First-principles data

ordered RuCuZn1.5Cd0.5 (Fmmm, orthorhombic) was studied in SevenNet-0 (machine-learned potential), where its volume per atom equals 14.2 A^3/atom.

KBa2SbO5 (Immm, orthorhombic) was studied in GAM, where its average ε_∞ equals 3.674 and its isotropically averaged refractive index n(λ → ∞) equals 1.917.

CoGa2 (P4/mmm) (-2% biaxial strain in the (110) plane) was studied in PBEsol, where its bulk resistivity at room temperature equals 9.4 uOhm cm.

Within HSE06, ordered Cs0.25Rb0.25Li0.5Br0.5Cl0.5 (Amm2, orthorhombic) is found to have a ΔH_f of -1.91 eV per atom.

Ga2AlB2Sb5 (R3m, rhombohedral) was studied in r²SCANh, where its volume per atom equals 24.4 A^3/atom.

Within r2SCAN, MgYScIn (F-43m, cubic) is found to have a ρ of 4.638 g/cm³, an avg. NN distance r_NN of 3.166 Å, a unit-cell edge length a of 7.312 Å and a ⟨d_NN⟩ (Y site, 8-fold coordination) of 3.166 Å.

Within PBEsol, ordered ZnS0.5Se0.25Te0.25 (Cm, monoclinic) (keeping the Sn4S2SeTe lattice) (remark: without LO-TO splitting) is found to have a highest optical phonon frequency at Γ of 331 1/cm.

AuCrS2 (R-3m, rhombohedral) (+2% equibiaxial strain in (10-10), other strain components zero) was studied in r2SCAN, where its highest zone-center phonon frequency of the computed cell equals 399.9 1/cm, its maximum spin magnetic moment on a single atom equals 2.916 μB, its energy relative to the unstrained structure equals 12.86 meV/atom and its mean in-plane normal stress in the tension-positive convention equals 5.101 GPa.

Within MACE-MPA-0 (machine-learned potential), Ta2Mo3Ni (R-3m, rhombohedral) is found to have a bulk elastic modulus of 244 GPa.

Within LDA, Fe3N (P6322, hexagonal) is found to have a D(E) averaged from about 0.2 eV below to about 0.2 eV above E_F of 0.777 states/eV per atom, a degree of spin polarisation around E_F of -38.69 % and a maximum spin magnetic moment on a single atom of 1.994 μB. In the lab, it shows an ordered moment of 2.2 μB (powder, for Fe, 4.2 K, time-of-flight neutron diffraction).

ordered Ta1.5Nb0.5VC3 (P3m1, trigonal) was studied in LDA, where its calculated band gap equals 0.00 eV.

Within r2SCAN, Au2InSn3 (P-4m2, tetragonal) is found to have a c-axis resistivity scaling figure of merit (ρ_0λ) of 13.23 10⁻¹⁶ Ω m².

Within HSE06, GdScO2 (R-3m, rhombohedral) (external pressure of 8 GPa) is found to have a calculated band gap of 0.00 eV.

WIr2Cu (I4/mmm, tetragonal) was studied in r²SCAN+SOC, where its D(E) averaged from about 0.2 eV below to about 0.2 eV above E_F equals 0.422 states/eV per atom and its average Fermi velocity equals 5.839 10⁵ m/s.

Within PET-OMat-S (machine-learned potential), CoPt3 (C2/m) (+1.2% biaxial strain in the (001) plane) is found to have a volume per atom of 14.8 A^3/atom. Experimentally, unstrained CoPt3 (Pm-3m) has a volume of 14.06 Å³/atom (diffraction).

NiSnF6 (R-3) was studied in LDA+U, where its maximum spin magnetic moment on a single atom equals 1.844 μB.

InNiVBr6 (P312, trigonal) was studied in HISS (remark: not the ground state), where its calculated band gap equals 0.00 eV.

Within PBEsol+D3(BJ), CaC2N2Se2 (C2/c, monoclinic) is found to have a ΔH_f of -0.27 eV per atom.

MgCdZnSe3 (Cm) was studied in r2SCAN (remark: without LO-TO splitting), where its highest optical phonon frequency at Γ equals 288 1/cm.

Within r²SCAN+rVV10, PtSeBr2 (P21/m, monoclinic) is found to have a calculated E_g^dir of 1.609 eV.

Ca3NBi (P63/mmc, hexagonal) was studied in HSE06, where its calculated E_g^dir equals 0.888 eV.

chalcopyrite CuBSe2 (I-42d, tetragonal) (-1.5% equibiaxial strain in (100)) was studied in HSE06, where its calculated band gap equals 2.27 eV.

Within PBEsol, Sr2MgZr3N6 (C2/m) (remark: doubtful) is found to have an average ε_∞ of 10.45 and an isotropically averaged refractive index n(λ → ∞) of 3.232.

In4PBiSb2 (Amm2, orthorhombic) was studied in PET-MAD-S 1.6 (machine-learned potential), where its bulk elastic modulus equals 44 GPa.

beta-Sn (I41/amd, tetragonal) (uniaxially strained by +1% along [100]) was studied in HSE06 (remark: without LO-TO splitting), where its highest optical phonon frequency at Γ equals 125 1/cm. Measurements on Sn (β-Sn, I41/amd) find a highest zone-centre phonon of 126.6 cm⁻¹ (Γ5 mode, zero-pressure value of fit to pressure data, Raman spectroscopy).

Within mBEEF, YFeSi (P4/nmm, tetragonal) is found to have a D(E) averaged from about 0.2 eV below to about 0.2 eV above E_F of 0.713 states/eV per atom.

Within r2SCAN, Al4BAs3Sb2 (R3m, rhombohedral) is found to have a ΔH_f of -0.16 eV per atom.

TaNi3Al2 (P4/mmm, tetragonal) (keeping the TaIr3Al2 lattice) was studied in revTPSS, where its calculated band gap equals 0.00 eV.

Within PBEsol, SrZrPd2 (P4/mmm, tetragonal) (-0.5% equibiaxial strain in (001)) (remark: doubtful: the k-mesh, or the interpolation on it, may be too coarse) is found to have a volume per atom of 21.3 A^3/atom.

HfNbSn (I4/mmm) was studied in PET-MAD-S 1.6 (machine-learned potential), where its bulk elastic modulus equals 128 GPa.

rutile RuO2 was studied in PBEsol, where its ΔH_f equals -1.11 eV per atom. In experiments on RuO2 (P42/mnm), the formation enthalpy is -305 kJ/mol (tetragonal, 298 K).

wurtzite GaP (P63mc, hexagonal) (+1.2% equibiaxial strain in (10-10)) was studied in PBEsol on HSE06 bands with spin–orbit coupling, where its direction-averaged μ_e at 300 K equals 252.4 cm2/V·s, its mean mobility of electrons parallel to the strained plane at T = 300 K equals 345.8 cm2/V·s, its μ_e,⊥(300 K) along the strain-plane normal equals 65.80 cm2/V·s, its directionally averaged hole mobility at 300 K equals 352.9 cm2/V·s, its average hole mobility in the strained plane at 300 K equals 184.0 cm2/V·s and its hole mobility μ_h normal to the plane of strain at 300 K equals 690.8 cm2/V·s. In experiments on unstrained GaP (F-43m), the hole mobility is 150 cm²/(V s) (298 K). In experiments on unstrained GaP (zincblende, F-43m), the electron mobility is 160 cm²/(V s) (300 K, drift mobility).